DFT results

bismuth selenoiodide in No. 11 ((100) plane strained biaxially by +1%) was studied in DD-RSH-CAM, where its calculated min. direct gap equals 2.165 eV. In the lab, BiSeI (Pnma) shows a smallest direct gap of 1.39 eV (film, room-temperature photoluminescence peak).
Within PET-OMat-S (machine-learned potential), CdHgSSe in No. 156 (remark: without LO-TO splitting) is found to have a highest Γ-point phonon frequency of 263 cm-1.
post-aragonite strontium carbonate was studied in HSE06, where its unit-cell parameter a equals 5.128 Å, its unit-cell parameter b equals 5.202 Å, its c-axis lattice parameter equals 4.456 Å, its theoretical density equals 4.125 g/cm3 and its mean NN distance equals 1.550 Å. In experiments on SrCO3 (strontianite, Pnma), the density is 3.75 g/cm³.
Within r2SCAN, Br$_{5}$Rb$_{2}$V in No. 107 (-0.8% strain applied along the [001] axis) (remark: doubtful: the average over energy may be far from the value at the Fermi level itself, and can even change the other way) is found to have an electronic density of states near the Fermi level (within about 0.2 eV) of 0.697 states/eV per atom.
Co$_{3}$Fe$_{4}$ in No. 139 (pressurized to 16 GPa) was studied in GAM, where its magnetic moment per atom equals 2.36 μB per atom.
C$_{4}$H$_{5}$N$_{2}$O$_{3}$P in No. 14 (pressurized to 2 GPa) was studied in r²SCAN+D3(BJ), where its volume per atom equals 9.1 Å³/atom. Experiment gives C4H5N2O3P (P21/c) at ambient pressure a volume of 10.90 Å³/atom (293 K, diffraction).
Within PET-OMat-S (machine-learned potential), YAuPd4 in F-43m is found to have a formation energy from the elements of -0.60 eV atom⁻¹.
Within MS-PBEl, MnP-type ZrTe in Pnma (at 3 GPa) is found to have an electronic density of states near the Fermi level (within about 0.2 eV) of 0.388 states/eV per atom.